Formula  Space group  Method  Remark  Result  measured
Ti₃CoBa₄O₁₁  I4mm, tetragonal  r2SCAN  -  largest atomic moment 2.44 μB; magnetisation 0.00 T; lead of parallel spins over the best other order -10 meV per magnetic atom  -
Pt₂CoFe  P4/mmm, tetragonal  PBE  -  largest atomic moment 3.09 μB; magnetisation 1.18 T; size of the spin polarisation at Fermi level 45 %; lead of parallel spins over the best other order 9 meV per magnetic atom  -
Pd₂MnO₆  P-31m, trigonal  r²SCAN+U  the magnetic order is undecided  largest atomic moment 2.72 μB; magnetisation 0.33 T; lead of parallel spins over the best other order 0.3 meV per magnetic atom  -
PaOF₂  P6₃/mmc, hexagonal  r2SCAN  the magnetic order is undecided  largest atomic moment 0.80 μB; magnetisation 0.00 T; lead of parallel spins over the best other order 0.0 meV per magnetic atom  -
Ni₂Ag₅Sb₂O₁₀  C2/m, monoclinic  r²SCAN+U  -  largest atomic moment 1.69 μB; magnetisation 0.00 T; lead of parallel spins over the best other order -1 meV per magnetic atom  -
Fe₁₂LaB₆  R-3m, rhombohedral  r2SCAN  -  largest atomic moment 2.58 μB; magnetisation 1.48 T; size of the spin polarisation at Fermi level 33 %; lead of parallel spins over the best other order 81 meV per magnetic atom  ordered moment = 0.43 μB (for Fe, neutron diffraction)
Rb2MnTaS4  P4222  r²SCAN+rVV10  the magnetic order is undecided  largest atomic moment 3.73 μB; magnetisation 0.21 T; lead of parallel spins over the best other order 0.0 meV per magnetic atom  -
TiLi₂F₄  Fd-3m, cubic  r²SCAN+U  the magnetic order is undecided  largest atomic moment 1.36 μB; magnetisation 0.30 T; lead of parallel spins over the best other order 0.0 meV per magnetic atom  -
Mn₃Zn₂O₈  C2/m, monoclinic  r²SCAN+U  the magnetic order is undecided  largest atomic moment 2.64 μB; magnetisation 0.79 T; lead of parallel spins over the best other order 0.0 meV per magnetic atom  -
Th2Co7  R-3m  r2SCAN  -  largest atomic moment 1.67 μB; magnetisation 0.73 T; size of the spin polarisation at Fermi level 62 %; lead of parallel spins over the best other order 7 meV per magnetic atom  -
GdCs₅O₄  I-4, tetragonal  PBE  -  largest atomic moment 6.75 μB; magnetisation 0.28 T; lead of parallel spins over the best other order 0.0 meV per magnetic atom  -
TaFeNi₂O₆  R3, rhombohedral  r²SCAN+U  -  largest atomic moment 3.94 μB; magnetisation 0.00 T; lead of parallel spins over the best other order -31 meV per magnetic atom  -
perovskite PdRbF₃  -  r2SCAN  -  largest atomic moment 1.22 μB; magnetisation 0.00 T; lead of parallel spins over the best other order -382 meV per magnetic atom  -
InGdK₂Se₄  I-42m, tetragonal  r²SCAN+rVV10  -  largest atomic moment 7.00 μB; magnetisation 0.36 T; lead of parallel spins over the best other order 1 meV per magnetic atom  -
V6O13  Cm  r2SCAN  -  largest atomic moment 1.31 μB; magnetisation 0.20 T; size of the spin polarisation at Fermi level 100 %; lead of parallel spins over the best other order 6 meV per magnetic atom  -
NaBaMn2O6  P63/mmc  r²SCAN+U  -  largest atomic moment 2.44 μB; magnetisation 0.00 T; lead of parallel spins over the best other order -68 meV per magnetic atom  -